DFT results

crystal	space group	system	expt.	functional	result
Na2O6TcW	P21/c	-	-	HSE	net moment 0.0 μB/atom
nickel(III) oxide (Ni2O3)	Fddd	-	-	r²SCAN+U	volume 10 Å³/atom
Hf5Zn4	I4/mmm	(100) surface	-	r²SCAN	work function 4.0 eV
NbO5V	Cm	-	-	DD-r²SCANH with spin-orbit coupling	excess of the least direct gap over the band gap by DD-r2SCANH 0.28 eV
Ru4Si3	Pnma	-	-	r²SCAN	net moment 0.0 μB/atom
Mn2ScWO6	P1	-	-	r²SCAN+U	bulk modulus 180 GPa
La3N4Zr	I-43m	-	-	r²SCAN	energy of formation -1.6 eV/atom
F6HfMn	Fm-3m	-	-	r²SCAN	net moment 0.0 μB/atom
OSeV	C2/m	-	-	HSE06+D3	volume 16 Å³/atom
BeK6Si8	Pa-3	-	-	r²SCAN	calculated band gap 2.0 eV
V3Mn3C4	C2/m	(201) surface	-	r²SCAN	work function 4.3 eV
BaO6TiY2	C2/m	-	-	r²SCAN	net moment 0.0 μB/atom
lead fluoride (PbF2)	P-62m	-	PbF2 (Fm-3m): volume 17.38 Å³/atom (diffraction)	r²SCAN	volume 16 Å³/atom
MnN4NiTi2	Cmmm	-	-	r²SCAN	largest atomic moment 3.14 μB; magnetisation 0.00 T; size of the spin polarisation at Fermi level 0.00 %; lead of parallel spins over the best other order -115 meV per magnetic atom
N5Sc3W	P-1	-	-	r²SCAN	energy of formation -1.6 eV/atom
Fe4Mo3O14	I-42m	-	-	r²SCAN+U	energy of formation -1.8 eV/atom